Simulation summary

normal spinel cobalt gallate, at the lattice parameters of MnGa$_{2}$O$_{4}$ | vdW-DF-cx | magnetic moment 0.0 μB per atom
InAlO$_{3}$ (Cm) | HSE06@PBE | calculated band gap 3.6 eV
NiPd$_{2}$Zn (P4/mmm) | PBEsol | near-Fermi-level density of states (DOS, window half-width ≈ 0.2 eV) 0.794 states/eV per atom | average Fermi velocity 2.771 10⁵ m/s | arithmetic mean of the Voigt and Reuss shear moduli 47.94 GPa | Hill-averaged Young's modulus 132.4 GPa | stiffness matrix element C11 308.1 GPa | stiffness matrix element C12 70.66 GPa
Mn$_{2}$ReCSn (P4/mmm) | MACE-MPA-0 (machine-learned potential) | average volume per atom 13 A^3/atom
Na2NiO2 (I4/mmm) | PBEsol (remark: not the ground state; doubtful) | near-Fermi-level density of states (DOS, window half-width ≈ 0.2 eV) 0.194 states/eV per atom | spin polarization ratio near the Fermi energy -99.98 %
monoclinic hafnium(IV) oxide (P2$_{1}$/c), -2.25% equibiaxial strain in (001), other strain components zero | vdW-DF-cx | m$_{e}$* 1.12 mₑ
PbHf$_{3}$Se$_{8}$ (Cmmm) | PBE (remark: doubtful: it includes the strain energy of another functional's geometry) | enthalpy of formation -0.9 eV/atom
PdNi3Pt2Si2 (Pm), on the lattice of PdNi3Ge2Si2 | PBEsol (remark: doubtful) | near-Fermi-level density of states (DOS, window half-width ≈ 0.2 eV) 0.352 states/eV per atom
YScSi$_{2}$O$_{7}$ (C2) | LDA | average volume per atom 12 A^3/atom
Hf3ZrO8 (Pmm2) | SCAN | m$_{e}$* 1.04 mₑ
HfSiO4 (C2), at 4 GPa | PET-OMat-S (machine-learned potential) | average volume per atom 14 A^3/atom; vs experiment: HfSiO4 (I41/amd) at ambient pressure: volume 10.73 Å³/atom (diffraction)
ordered Na$_{3}$OBr$_{0.5}$I$_{0.5}$ (P4/mmm), (100)-plane biaxial strain: +1% | PBE | hole effective mass m$_{h}$* harmonically averaged over directions 1.396 mₑ | E$_{strained}$ − E$_{unstrained}$ 0.747 meV/atom | average in-plane stress (σ$_{xx}$ + σ$_{yy}$)/2 (tensile > 0) 0.614 GPa
Ga$_{3}$PAsSb (P3m1), at the lattice parameters of Al$_{3}$PAsSb | PBEsol | average nearest-neighbour interatomic distance 2.444 Å | average of the 4 shortest interatomic distances from the Ga site 2.499 Å
InGaN2 (P-4m2) | r2SCAN | average volume per atom 13 A^3/atom
FePtNi$_{2}$ (P2/m), (010)-plane biaxial strain: +1.5% | MACE-MPA-0 (machine-learned potential) | E$_{strained}$ − E$_{unstrained}$ 4.389 meV/atom | average in-plane stress (σ$_{xx}$ + σ$_{yy}$)/2 (tensile > 0) 3.531 GPa
ordered Ba$_{0.5}$Sr$_{0.5}$Co$_{2}$O$_{4}$ (Imm2) | PBE+U | average volume per atom 15 A^3/atom